Simulation summary

- PbSn5S6 (space group C2/m, #12): PET-OMAD-S (machine-learned potential) frequency of the lowest Γ-point optical mode (negative values denote imaginary frequencies) 16.40 cm^-1
- AgBi2F8 (space group C2/m, #12): DFT-PBEsol cell volume per atom 14 Å³/atom
- TaNb2WSe8 (space group P-6m2, #187): GFN1-xTB (tight binding) D(E) averaged from about 0.4 eV below to about 0.4 eV above EF 0.786 states/eV per atom
- brownmillerite Sr2In2O5 (space group Ima2): B1WC computed bandgap 2.2 eV
- Cd2ZnS2Se (space group Imm2): PET-MAD-S 1.6 (machine-learned potential) formation energy from the elements -0.9 eV per atom
- P2TeSeS (space group C2/m): PET-OMat-S+D3(BJ) (machine-learned potential) frequency of the lowest Γ-point optical mode (negative values denote imaginary frequencies) 18.02 cm^-1
- K2HgCl4 (space group C2/m, #12): MS1 electron effective mass 0.52 m₀
- C3H12GaN (space group R3m): HSE06+D3 cell volume per atom 9 Å³/atom; vs expt.: volume 9.78 Å³/atom (150 K, diffraction)
- HfCo2NiGe2 (space group P-4m2, #115): MS1 computed bandgap 0.0 eV
- TaW4MoP6 (space group P3m1, #156): DFT-PBEsol formation energy from the elements 0.0 eV per atom
- ScBN2 (space group P3m1), on the lattice of AlBN2: DFT (LDA) D(E) averaged from about 0.4 eV below to about 0.4 eV above EF 0.745 states/eV per atom
- CrMo2SiN2 (space group P4mm, #99): DFT (r2SCAN) D(E) averaged from about 0.2 eV below to about 0.2 eV above EF 0.461 states/eV per atom
- Ti2SiMoC4 (space group P3m1, #156), under biaxial strain of -2% in the (0001) plane: rMS-RPBEl D(E) averaged from about 0.4 eV below to about 0.4 eV above EF 0.353 states/eV per atom
- Pd2Si (space group P-62m), -3% biaxial strain in the (11-20) plane, other dimensions held: r2SCAN+SOC D(E) averaged from about 0.2 eV below to about 0.2 eV above EF 0.185 states/eV per atom
- In7PAs4Sb2 (space group R3m, #160): DFT (LDA) computed bandgap 0.0 eV
- cubic InN, applied [110]–[001] shear of +2.25%: GFN1-xTB (tight binding) energy relative to the unstrained structure 0.839 meV per atom, shear stress 0.805 GPa
- Ag2ZnSnSTe3 (space group Cm, #8), under biaxial strain of +2% in the (001) plane: DFT-PBEsol R(589 nm) 28.44 %, index of refraction at 589 nm 3.077, optical constant k at λ = 589 nm 0.760, index of refraction at 193 nm 1.459, optical constant k at λ = 193 nm 2.080
- Rb2TeCl4Br2 (space group I4/mmm, #139), -1.6% uniaxial strain parallel to [110]: DFT-PBEsol computed direct gap Eg,dir 2.452 eV
- VSSe (space group Cm, #8): SOGGA total magnetic moment per atom 0.3 μB per atom
- Sn3Cd2S5 (space group R3m, #160): EV93 electron effective mass 0.31 m₀
- Ti2Al2C3 (space group C2/m, #12): DFT (LDA) D(E) averaged from about 0.2 eV below to about 0.2 eV above EF 0.412 states/eV per atom
- Mn2FePtNi8 (space group Cm, #8): DFT (r2SCAN) D(E) averaged from about 0.4 eV below to about 0.4 eV above EF 0.513 states/eV per atom, near-EF spin polarization -35.47 %, largest local magnetic moment (spin contribution) 3.693 μB
- Ba2AuN (space group R3m, #160): RPA@r2SCAN formation energy from the elements -0.6 eV per atom
- BaPbCo2O6 (space group P-6m2, #187), in the ferromagnetic phase: DFT-PBEsol formation energy from the elements -1.5 eV per atom
- HfMoNb (space group I4mm, #107): RPA@r2SCAN formation energy from the elements 0.0 eV per atom
- Rb2MgMnF6 (space group P4/mmm, #123), under biaxial strain of +0.5% in the (001) plane: MACE-MPA-0 (machine-learned potential) (remark: not the ground state) energy relative to the unstrained structure 0.270 meV per atom, mean biaxial stress (tension positive) 0.562 GPa
- Hg4SSe2Te (space group R3m, #160), under biaxial strain of -0.75% in the (10-10) plane: Stillinger-Weber (force field) energy relative to the unstrained structure 0.744 meV per atom, mean biaxial stress (tension positive) -0.553 GPa
- LaAuSe2 (space group Pc): DFT-PBEsol formation energy from the elements -1.1 eV per atom
- Cd3HgS4 (space group R3m), +1% biaxial strain in the (11-20) plane: AM05 cell volume per atom 25 Å³/atom
- In3GaAl3P7 (space group R3m, #160), under biaxial strain of +2% in the (0001) plane: hybrid DFT (HSE06) unit-cell edge length a 4.074 Å, c 67.97 Å, crystal density 3.631 g/cm3, average nearest-neighbor distance ⟨dNN⟩ 2.422 Å, d_min(P–first shell) 2.357 Å, longest P–neighbour distance in the first coordination sphere 2.560 Å
- Ta3Fe2Au (space group P4/mmm, #123), in the Zr3Fe2Au lattice: DFT-PBEsol D(E) averaged from about 0.2 eV below to about 0.2 eV above EF 0.936 states/eV per atom, near-EF spin polarization 28.68 %, largest local magnetic moment (spin contribution) 1.245 μB
- Sc2ZrTaN4 (space group P2/m, #10), +2.25% strain along the [001] axis, no transverse cell relaxation: DFT (r2SCAN) computed bandgap 0.0 eV